{"compound": "SrAlSiH", "space_group": "P3m1, trigonal", "system": "under biaxial strain of -2.25% in the (0001) plane, other dimensions fixed", "lab value": "unstrained SrAlSiH (P3m1): optical gap 0.63 eV (at an unstated temperature, by optical absorption)", "method": "DFT (r2SCAN)", "theoretical band gap [eV]": 0.96}
{"compound": "tin dioxide (SnO2)", "space_group": "I-42d, tetragonal", "lab value": "SnO2 (rutile, P42/mnm): band gap 3.7 eV", "method": "DFT-PBEsol", "theoretical band gap [eV]": 2.35}
{"compound": "ZnCd3Te4", "space_group": "P-43m, cubic", "method": "r²SCAN0", "theoretical band gap [eV]": 2.70}
{"compound": "cubic rubidium sulfide", "system": "(001) biaxial strain, ε = +1.6%", "method": "DFT-PBEsol", "theoretical band gap [eV]": 1.96}
{"compound": "cubic boron phosphide", "system": "P = 2 GPa", "lab value": "BP (adamantine, F-43m) at ambient pressure: band gap 2.0 eV (300 K)", "method": "hybrid DFT (HSE06)", "theoretical band gap [eV]": 2.05}
{"compound": "wurtzite ZnS", "space_group": "P63mc", "lab value": "band gap 3.91 eV (2H, 2 K, gap at Gamma)", "method": "GW (G0W0@PBE)", "theoretical band gap [eV]": 3.46}
{"compound": "calcite calcium carbonate", "method": "revPBE", "theoretical band gap [eV]": 5.19}
{"compound": "cesium auride (CsAu)", "space_group": "Pm-3m, cubic", "system": "(110) biaxial strain, ε = +2.4%", "lab value": "unstrained CsAu (CsCl type, Pm-3m): optical gap 2.6 eV (298 K)", "method": "HSE06@PBE", "theoretical band gap [eV]": 1.02}
{"compound": "TaNiSi", "space_group": "F-43m, cubic", "system": "lattice parameters set to HfNiSi values", "method": "DFT-PBEsol", "theoretical band gap [eV]": 0.00}
{"compound": "NaNbS2", "space_group": "P63/mmc, hexagonal", "method": "DFT-PBEsol", "theoretical band gap [eV]": 0.58}
{"compound": "InAlPAs", "space_group": "P3m1, trigonal", "system": "(0001) biaxial strain, ε = -1.2%", "method": "GLLB-SC", "theoretical band gap [eV]": 2.29}
{"compound": "beta-lithium nitride", "lab value": "Li3N (P6/mmm): band gap 2.2 eV (300 K)", "method": "WC", "theoretical band gap [eV]": 1.28}
{"compound": "AlInP2", "space_group": "P-4m2, tetragonal", "lab value": "In0.5Al0.5P (zincblende random alloy, F-43m): smallest direct gap 2.6 eV (film, low-temperature optical absorption)", "method": "GLLB-SC", "theoretical band gap [eV]": 2.67}
{"compound": "rock-salt MgS", "space_group": "Fm-3m", "method": "DFT-PBE", "theoretical band gap [eV]": 2.76}
{"compound": "SrGaGeH", "space_group": "P3m1, trigonal", "system": "(0001) biaxial strain, ε = +0.5%", "method": "DFT (LDA)", "theoretical band gap [eV]": 0.23}
{"compound": "strontiofluorite (strontium fluoride)", "system": "(001) biaxial strain, ε = -3.6%", "method": "DFT (r2SCAN)", "theoretical band gap [eV]": 7.69}
{"compound": "half-Heusler titanium cobalt antimonide", "method": "GLLB-SC", "theoretical band gap [eV]": 1.43}
{"compound": "W2RhAl5", "space_group": "P4/mmm, tetragonal", "method": "DFT-PBEsol", "theoretical band gap [eV]": 0.00}
{"compound": "GaAl2P3", "space_group": "I-4m2, tetragonal", "method": "mBJ", "theoretical band gap [eV]": 2.42}
{"compound": "NiRuCu2", "space_group": "I4/mmm, tetragonal", "system": "lattice parameters set to NiAgCu2 values", "method": "DFT-PBEsol", "theoretical band gap [eV]": 0.00}
{"compound": "TaWC", "space_group": "P3m1, trigonal", "method": "BLYP+SOC", "theoretical band gap [eV]": 0.00}
{"compound": "rhombohedral potassium niobate", "space_group": "R3m, rhombohedral", "method": "DFT-PBEsol", "theoretical band gap [eV]": 2.12}
{"compound": "rock salt magnesium oxide", "system": "(110) biaxial strain, ε = +2%", "lab value": "unstrained MgO (magnesia, Fm-3m): band gap 7.8 eV", "method": "PBE0@PBE", "theoretical band gap [eV]": 6.76}
{"compound": "CaMg2Sb2", "space_group": "P-3m1, trigonal", "system": "(0001) biaxial strain, ε = -1.5%", "method": "mBJ", "theoretical band gap [eV]": 1.33}